DFT results

- MgCdO₂ (space group R3m, No. 160), under biaxial strain of +2.4% in the (0001) plane: DFT (r2SCAN) lowest zone-center optical phonon frequency (negative if imaginary) 97.56 1/cm, average lattice thermal conductivity at 300 K 22.26 W/(m K), basal-plane (⊥ c) lattice thermal conductivity at T = 300 K 25.53 W/(m K), directionally averaged lattice thermal conductivity at 300 K without isotope scattering 23.80 W/(m K)
- WMo₃S₆Te₂ (space group P3m1, No. 156): DFT-LDA calculated Eg (direct) 1.325 eV
- K₂Li₂SeTe (space group P4mm, No. 99), ε_[110] = +2.4%, uniaxial: r2SCAN+D3(BJ) E(ε) − E(0) 2.067 meV/atom, uniaxial normal stress (compression negative) 1.024 GPa
- HfPt₄Se₉Te (space group P3m1, No. 156), +2.4% biaxial (0001) strain at constant perpendicular cell length: r2SCAN+rVV10+SOC density of states within about 0.4 eV of the Fermi energy 0.241 states/eV per atom, E(ε) − E(0) 15.70 meV/atom, ⟨σ∥⟩ (tension positive) 4.437 GPa
- Cs₃RbS₂ (space group P4̄m2, No. 115): r2SCAN+D3(BJ) volume 42.9 Å3/atom
- B2 RhGa: r2SCAN+SOC volume 13.5 Å3/atom; vs measured: volume = 13.55 Å³/atom (diffraction)
- CuIn (space group C2/m): DFT (r2SCAN) formation energy per atom 0.03 eV per atom
- BaMgPt₂Si (space group I4̄m2, No. 119): PET-MAD-S 1.6 (machine-learned potential) bulk modulus K 83 GPa